Simulation summary

Calculations on ditantalum silicide (Ta₂Si) in I4/mcm, #140 with PBE yield a formation energy per atom of -0.55 eV per atom. As measured, it has a formation enthalpy of -125.6 kJ/mol (tetragonal).

Calculations on a slab model of the (110) surface of aluminum (Al) (thickness ≈ 10 Å) with r²SCAN yield a near-Fermi-level density of states (DOS, window half-width ≈ 0.2 eV) of 0.476 states/eV per atom.

Calculations on the (11-20) surface of Zn3SeTe2 in P3m1 (6.3 Å film) with PBEsol yield a calculated energy band gap of 1.59 eV.

Calculations on the (11-20) surface plane of KSrCO₃F in P-6m2, #187 (7.8 Å thick) with r2SCAN+D3(BJ)-ATM yield a valence band maximum below the vacuum level of 5.68 eV.

With PW91, we obtain for the point defect Zn_Al in β-lithium aluminide (with 3.12% zinc) (remark: doubtful) a near-Fermi-level density of states (DOS, window half-width ≈ 0.4 eV) of 0.133 states/eV per atom.

With r²SCAN, we obtain for the neutral point defect Cuᵢ in Ge₅C₃ in P-43m, #215 (periodic cell with 32 atoms) a largest atomic shift in the host crystal of 0.141 Å.

With PBE, we obtain for the (001) surface plane of ruthenium dioxide (RuO₂) in P4₂/mnm, #136 (4.7 Å thick) a near-Fermi-level density of states (DOS, window half-width ≈ 0.2 eV) of 0.726 states/eV per atom.

With PBE, we obtain for the (11-20) surface of HfTaC2 in R-3m (4.8 Å film) a near-Fermi-level density of states (DOS, window half-width ≈ 0.2 eV) of 0.504 states/eV per atom.

With PBE, we obtain for Zr3TiN4 in P4/mmm (under +0.75% of biaxial strain in the (001) plane) a cell parameter a of 3.228 Å and a unit-cell parameter c of 9.014 Å.

With PET-OMat-S (machine-learned potential), we obtain for the (0001) surface plane of tellurium-I (8.0 Å thick) a surface energy of 0.43 J/m^2.

Calculations on the (010) surface of Sb4SeTe5 in Cm (8.5 Å film) with PBE+D3(BJ) yield a calculated lowest direct bandgap of 1.047 eV.

With PBE, we obtain for Ni2SiO4 in Fd-3m a maximum atom-resolved spin moment of 1.576 μ_B. When Ni2SiO4 (Pnma) is measured, the ordered moment is 2.03 μB (for Ni, 2 K, neutron powder diffraction).